{"formula": "Sc2AgSnN4", "sg": "No. 187", "xc": "PET-MAD-S 1.6 (machine-learned potential)", "remark": "without LO-TO splitting", "highest phonon wavenumber at q = 0 (without LO–TO splitting) [cm-1]": 556}
{"formula": "Ga4Al2As5Sb", "sg": "Pm", "xc": "GFN1-xTB (tight binding)", "remark": "without LO-TO splitting", "highest phonon wavenumber at q = 0 (without LO–TO splitting) [cm-1]": 352}
{"formula": "YInF6", "sg": "P4/mmm", "xc": "PET-MAD-S 1.6 (machine-learned potential)", "remark": "without LO-TO splitting", "highest phonon wavenumber at q = 0 (without LO–TO splitting) [cm-1]": 573}
{"formula": "Zr2AgNi", "sg": "No. 123", "xc": "PET-OMat-S (machine-learned potential)", "remark": "without LO-TO splitting", "highest phonon wavenumber at q = 0 (without LO–TO splitting) [cm-1]": 171}
{"formula": "stibiocolumbite (SbNbO4)", "case": "(001) in-plane biaxial strain of +0.5%", "xc": "DFT-PBEsol", "remark": "without LO-TO splitting", "highest phonon wavenumber at q = 0 (without LO–TO splitting) [cm-1]": 879}
{"formula": "ordered Ta0.5Nb0.5C", "sg": "No. 156", "xc": "MACE-MPA-0 (machine-learned potential)", "remark": "without LO-TO splitting", "highest phonon wavenumber at q = 0 (without LO–TO splitting) [cm-1]": 691}
{"formula": "NbMoN2", "sg": "No. 194", "xc": "PET-OMAD-S (machine-learned potential)", "remark": "without LO-TO splitting", "highest phonon wavenumber at q = 0 (without LO–TO splitting) [cm-1]": 580}
{"formula": "AuMnSi", "sg": "No. 216", "xc": "PET-OMat-S (machine-learned potential)", "remark": "without LO-TO splitting", "highest phonon wavenumber at q = 0 (without LO–TO splitting) [cm-1]": 222}
{"formula": "CoAgC2", "sg": "No. 38", "xc": "MACE-MPA-0 (machine-learned potential)", "remark": "without LO-TO splitting", "highest phonon wavenumber at q = 0 (without LO–TO splitting) [cm-1]": 823}
{"formula": "2H-aluminum nitride", "xc": "PET-OMat-S (machine-learned potential)", "remark": "without LO-TO splitting", "highest phonon wavenumber at q = 0 (without LO–TO splitting) [cm-1]": 708, "expt.": "AlN (F-43m): highest zone-centre phonon 646 cm⁻¹ (film, infrared spectroscopic ellipsometry)"}
{"formula": "ordered SnHf0.5Ti0.5O3", "sg": "No. 107", "case": "using the Ge2HfTiO6 cell parameters", "xc": "MACE-MPA-0 (machine-learned potential)", "remark": "without LO-TO splitting", "highest phonon wavenumber at q = 0 (without LO–TO splitting) [cm-1]": 781}
{"formula": "Ga2AlSbAs2", "sg": "No. 119", "xc": "DFT-PBE", "remark": "without LO-TO splitting", "highest phonon wavenumber at q = 0 (without LO–TO splitting) [cm-1]": 344}
{"formula": "AgCuCl2", "sg": "R3m", "xc": "AM05", "remark": "without LO-TO splitting", "highest phonon wavenumber at q = 0 (without LO–TO splitting) [cm-1]": 254}
{"formula": "In2O2Te", "sg": "I4/mmm", "xc": "DFT-PBE", "remark": "without LO-TO splitting", "highest phonon wavenumber at q = 0 (without LO–TO splitting) [cm-1]": 517}
{"formula": "TaWNb2P4", "sg": "Amm2", "xc": "PET-OMat-S (machine-learned potential)", "remark": "without LO-TO splitting", "highest phonon wavenumber at q = 0 (without LO–TO splitting) [cm-1]": 411}
{"formula": "Ag5BiS4Cl2", "sg": "No. 38", "xc": "MACE-MPA-0 (machine-learned potential)", "remark": "without LO-TO splitting", "highest phonon wavenumber at q = 0 (without LO–TO splitting) [cm-1]": 253}